First-principles data

Calculations on the (1 1 0) ordered Hf0.8Ti0.2N surface (I4/mmm) (6.7 Å thick film) with r2SCAN yield a work function φ of 2.1 eV.
Calculations on phosphorus incorporated on the selenium sublattice (P_Se) (site 2 of 5) in ordered WSe1.25Te0.75 (P3m1) (20% P doping) with PBE+D3(BJ) (remark: doubtful) yield a total magnetization of the cell of 0.344 Bohr magnetons and a largest local magnetic moment (spin contribution) of 0.133 Bohr magnetons.
With PBEsol, we obtain for germanium incorporated on the aluminum sublattice (Ge_Al) (site 2 of 2) in ordered In0.25Al0.75As (I4/mmm) (substituted fraction x = 1/12) a DOS within ~0.4 eV of E_F of 0.400 states/eV per atom.
Calculations on a (100) film of InAl6 (about 14 Å thick ({221} on the underlying cubic axes), with Sn for the outermost Al) with PBEsol yield a mean nearest-neighbor separation of 2.815 angstrom, a thickness between the outermost atoms of 14.56 angstrom and a distance from a substituted site to the nearest host atom in the film of 2.897 angstrom.
Calculations on Y3Sc2InN6 (P2/m) with PBEsol yield a volume per atom of 13 Å^3/atom.
Calculations on the (11-20) rhombohedral Bi surface (R-3m) (6.9 Å thick film) with PBE yield a valence band maximum below the vacuum level of 4.4 eV.
With PBE, we obtain for Si3Ge5 (P-43m) a unit-cell parameter a of 5.648 angstrom.
With PET-OMat-S (machine-learned potential), we obtain for L10 CoPt (P4/mmm) a volume per atom of 13 Å^3/atom. Measurements on CoPt (P4/mmm) find a volume of 13.34 Å³/atom (diffraction).
Calculations on the (1 1 0) double perovskite Ba2YNbO6 surface (6.0 Å thick film) with PBEsol (remark: doubtful: it includes the strain energy of another functional's geometry) yield a surface energy σ of 1.3 J m-2.
With PBEsol, we obtain for manganese incorporated on the cobalt sublattice (Mn_Co) in Co2ZrSi2 (I4/mmm) (substituted fraction x = 1/10) a unit-cell parameter a of 3.727 angstrom, a unit-cell parameter c of 9.526 angstrom, a mean dopant–neighbour distance over the 4 closest atoms of 2.228 angstrom and a relative change in volume per atom of 0.599 %.
Calculations on the (0 0 1) ordered Zr0.2Ti0.8N surface (Immm) (15.2 Å thick film) with PBEsol yield a work function φ of 3.1 eV.
With PBE0, we obtain for LuScTaNbO8 (P2) a calculated energy gap of 6.0 eV.
With PBEsol, we obtain for the (0 1 0) TiPtSi surface (Pnma) (5.7 Å thick film) a work function φ of 4.7 eV.
Calculations on full-Heusler MnFe2Si with PET-OMat-S (machine-learned potential) yield an E_form of -0.4 eV atom⁻¹.
Calculations on the (0 1 0) Na2MnCl4 surface (Pbam) (11.8 Å thick film) with PBEsol yield a valence band maximum below the vacuum level of 5.3 eV.
Calculations on the (0 1 0) Ag2GeS3 surface (Cmc21) (3.5 Å thick film) with PBE yield a valence band maximum below the vacuum level of 5.4 eV.